Computed values

Q: What does optPBE-vdW give for CdZn3Se3Te (P3m1) (+1.5% uniaxial strain along [11-20])?
A: The computed band gap is 0.0 eV.

Q: What does r2SCAN+D4 give for Ca$_6$Te$_2$S$_3$Se (C2) (at the lattice parameters of Sr$_6$Te$_2$S$_3$Se)?
A: The mean electronic relative permittivity is 4.859 and the long-wavelength refractive index (mean over directions) is 2.204.

Task: estimate the PET-MAD-S 1.6 (machine-learned potential) result for ordered Ta$_{0.5}$Nb$_{0.5}$Bi (Pmm2) (remark: without LO-TO splitting).
Answer: top optical phonon 229 cm⁻¹

Task: estimate the GGA-PBEsol result for Cs$_2$SiCl$_6$ (Fm$\bar{3}$m).
Answer: volume 29 Å³ per atom

Q: What does LDA give for HfSn$_3$SSe$_7$ (P3m1) (+1.2% (0001) biaxial strain)?
A: The volume is 24 Å³ per atom.

Task: estimate the r2SCAN+D3(BJ) result for ordered WS$_{1.25}$Se$_{0.75}$ (P3m1) (under 1.5 GPa).
Answer: computed band gap 0.7 eV

Q: What does BEEF-vdW give for PbCdSn2Se4 (P2/m) (-0.8% biaxial strain in the (001) plane)?
A: The energy relative to the unstrained cell is 0.849 meV/atom and the mean in-plane stress, positive in tension is -0.554 GPa.

Q: What does r²SCAN give for MnCoNiCd (F$\bar{4}$3m) (remark: without LO-TO splitting)?
A: The top optical phonon is 235 cm⁻¹.

Q: What does PET-OMat-S+D3(BJ) (machine-learned potential) give for 1T-hafnium diselenide (P$\bar{3}$m1) (-1% [0001] uniaxial strain)?
A: The volume is 24 Å³ per atom.

Q: What does SCAN+rVV10 give for MgSc$_2$Ir (P4/mmm)?
A: The density of states within about 0.2 eV of the Fermi level is 0.555 states/eV per atom.

Task: estimate the RPA@r2SCAN result for TiRu$_2$ (Fd$\bar{3}$m).
Answer: energy of formation -0.1 eV per atom

Q: What does r2SCAN+D3(BJ)-ATM give for YTiMoIr2 (I-4m2)?
A: The volume is 19 Å³ per atom.

Task: estimate the r²SCAN result for SrMg2CuGa (I4mm).
Answer: resistivity times mean free path, ρλ (along c) 11.14 10⁻¹⁶ Ω m²

Task: estimate the r²SCAN result for Zr2BiSb (R3m) (-2.25% uniaxial strain along [0001], other dimensions held) (remark: without LO-TO splitting).
Answer: top optical phonon 222 cm⁻¹

Task: estimate the GGA-PBEsol result for Sr3GaPO3 (P63/mmc).
Answer: lowest optical phonon at the zone centre (negative if imaginary) -164.5 cm⁻¹

Q: What does r²SCAN give for ordered TiPtGe$_{0.5}$Si$_{0.5}$ (R3m) (-0.75% [0001] uniaxial strain)?
A: The mean transverse strain is 0.205 %.

Q: What does HISS give for V$_2$In (I4/mmm) (-1.5% [001] uniaxial strain)?
A: The volume is 15 Å³ per atom.

Q: What does rVV10 give for SnPtMo$_2$S$_8$ (P$\bar{6}$m2)?
A: The density is 5.258 g/cm³, the mean distance to the nearest neighbour is 2.498 Å, the lattice constant a is 3.386 Å, the lattice constant c is 24.24 Å and the mean distance from the Sn site to its 6 nearest neighbours is 2.570 Å.

Task: estimate the r2SCAN+SOC result for In (indium) (I4/mmm) (+1.6% [110] uniaxial strain).
Answer: density of states within about 0.2 eV of the Fermi level 0.400 states/eV per atom, mean Fermi velocity 16.38 10⁵ m/s, Drude plasma energy (mean over directions) 10.44 eV and resistivity times mean free path, ρλ (mean over directions) 7.696 10⁻¹⁶ Ω m²
In experiments on unstrained In (I4/mmm), the plasma energy is 10.9 eV (unrestricted Drude plus two-Lorentz fit).

Q: What does optB88-vdW give for MgInZr$_8$Cu$_2$ (I4/mmm)?
A: The computed band gap is 0.0 eV.

Task: estimate the HSE result for CaCu$_2$Zn$_2$B (P4/mmm).
Answer: energy of formation 0.0 eV per atom

Q: What does HSE give for ordered Cs$_{0.5}$K$_{0.5}$HS (Pm) (+1% (100) biaxial strain)?
A: The computed band gap is 4.0 eV.

Task: estimate the GGA-PBEsol result for K$_2$PtBr$_4$ (potassium tetrabromoplatinate(II)) (P4/mmm).
Answer: lowest optical phonon at the zone centre (negative if imaginary) 48.45 cm⁻¹

Task: estimate the r2SCAN+rVV10 result for inverse Heusler Mn2RuSn (F-43m) (-1.5% biaxial strain in the (111) plane, other dimensions held).
Answer: net moment 2.0 μB per atom